Q: What does rSCAN give for Pb2HfTiS6 in Amm2?
A: The calculated smallest direct gap is 1.252 eV.

Task: estimate the HSE06@PBE result for BAl2P2As in Imm2.
Answer: calculated smallest direct gap 1.586 eV

Task: estimate the B3LYP result for CaMg2Bi2 in P-3m1 (under uniaxial strain of -3% in the [11-20] direction).
Answer: calculated smallest direct gap 1.802 eV

Task: estimate the HSE06@PBE result for double perovskite LiBa2ReO6 in Fm-3m.
Answer: calculated smallest direct gap 3.651 eV

When PbHfO3 (perovskite, Pbam) is measured, the band gap is 3.4 eV (optical measurement).
Q: What does MS2 give for PbHfO3 in I4/m?
A: The calculated smallest direct gap is 2.466 eV.

Task: estimate the B3LYP result for Si5Ge3 in P-43m ((110) biaxial strain, ε = -1%).
Answer: calculated smallest direct gap 1.581 eV

When unstrained NaBr (Fm-3m) is measured, the band gap is 7.1 eV.
Q: What does HSE06 give for rock-salt NaBr ((111) biaxial strain, ε = +0.75%)?
A: The calculated smallest direct gap is 5.134 eV.

Task: estimate the GFN1-xTB (tight binding) result for W2Se3S in Cm.
Answer: calculated smallest direct gap 1.704 eV

Task: estimate the HSE06@PBE result for Al4PAsSb2 in Cm ((100) biaxial strain, ε = +2%).
Answer: calculated smallest direct gap 0.939 eV

Task: estimate the GW (G₀W₀@PBE) result for Al4Te2SeS in P3m1 (under uniaxial strain of +2% in the [1-100] direction).
Answer: calculated smallest direct gap 2.163 eV

Task: estimate the HSE06@PBE result for HfSi4C5 in Cm.
Answer: calculated smallest direct gap 2.269 eV

Experiment gives BN (hexagonal (layered), P63/mmc) a smallest direct gap of 6.42 eV (film, 300 K, photocurrent excitation spectroscopy).
Q: What does rev-vdW-DF2 give for wurtzite BN?
A: The calculated smallest direct gap is 8.280 eV.

Task: estimate the PBE0 result for GeSiC2 in P3m1.
Answer: calculated smallest direct gap 4.868 eV

Q: What does PBE0 give for ZrSi2O6 in C222?
A: The calculated smallest direct gap is 7.721 eV.

Task: estimate the PBEsol+SOC result for In2GaN3 in P-3m1.
Answer: calculated smallest direct gap 0.828 eV

Q: What does GW (G₀W₀@PBEsol) give for 3C-GeC ((110) biaxial strain, ε = -2.25%)?
A: The calculated smallest direct gap is 4.595 eV.

Q: What does HSE06 give for InScO3 in R3c?
A: The calculated smallest direct gap is 4.172 eV.

Measurements on unstrained WO3 (P21/c) find a smallest direct gap of 3.5 eV (direct optical gap, photoelectrochemical).
Q: What does GW (G₀W₀@LDA) give for WO3 in Pm-3m (uniaxial strain ∥ [001]: +2%, transverse dimensions constant)?
A: The calculated smallest direct gap is 2.172 eV.

Q: What does GW (G₀W₀@PBE) give for Ga2PSb in P-4m2?
A: The calculated smallest direct gap is 0.607 eV.

Task: estimate the GGA-PBEsol result for LiCuIn2Te4 in I-4 ((001) biaxial strain, ε = +3%).
Answer: calculated smallest direct gap 0.477 eV

Q: What does LDA give for CaMg2AsBi in P3m1?
A: The calculated smallest direct gap is 0.612 eV.

Q: What does HSE06@PBE give for In2ClBr in R-3m?
A: The calculated smallest direct gap is 1.481 eV.

Q: What does revTPSS give for Li2In2SiGe3O12 in P1?
A: The calculated smallest direct gap is 3.008 eV.

Task: estimate the revPBE result for Sr2ZrTiO6 in P4/mmm.
Answer: calculated smallest direct gap 2.171 eV